Compound; Space group; System; experiment; Theory; Remark; Result
Nb₂SrO₆; Pbcn; -; Nb2SrO6 (P21/c): volume = 13.18 Å³/atom (diffraction); DFT (PBEsol); -; V/N 13 A^3/atom
LaGaAsBi; C222₁; at 1.5 GPa; -; DFT (r2SCAN); -; "maximum first-shell bond length around lanthanum 3.478 Å; relative volume change -2.209 %"
anti-CdI2-type Ti₂O; -; -3% strain along the [11̄00] axis, no transverse cell relaxation; -; PBEsol+DMFT; -; "largest long-lived d-shell local moment in the paramagnetic state 0.040 μB; largest instantaneous d-shell moment m_inst 1.574 μB; mass enhancement m*/m 1.212"
MgCd2Zn2O5; P1; -; -; DFT (r2SCAN); doubtful; harmonic mean of the directional hole effective masses 0.643 m_0